Simulation summary

Compound; Space group; experimental value; Theory; ΔH_f [eV atom⁻¹]
claudetite I (As2O3); -; formation enthalpy -313 kcal/mol for As4O6 (monoclinic, 298 K); DFT-PBEsol; -1.23
Rb2CuCl4; Cmce, orthorhombic; -; B3LYP; -1.56
MgCu2-type CeAl2; -; formation enthalpy -150 kJ/mol, or -0.518 eV per atom (give or take 0.021, at 300 K, by direct isoperibol calorimetry); vdW-DF2; -0.50
delta-MoN; P6_3mc, hexagonal; MoN (phase not stated): formation enthalpy -70 kJ/mol, or -0.363 eV/atom; optB88-vdW; -0.59
cubic perovskite CaZrO3; -; CaZrO3 (Pnma): formation enthalpy -1765.2 kJ/mol (298 K); HSEsol; -3.32
CsCl-type CsI; Pm-3m, cubic; formation enthalpy -346.6 kJ/mol (B2, 298.15 K); revPBE+D3; -1.57
L21 Ru2TiGe; -; -; MS2; -0.82
half-Heusler TiPtSn; F-43m, cubic; -; HSE06, corrected for spin-orbit coupling; -0.97